Simulation summary

In the lab, Li2SiO3 (Cmc21) shows a volume of 9.83 Å³/atom (298 K, diffraction).
Task: estimate the DFT-PBE result for Li₂SiO₃ (C2/m).
Answer: cell volume per atom 8 Å³/atom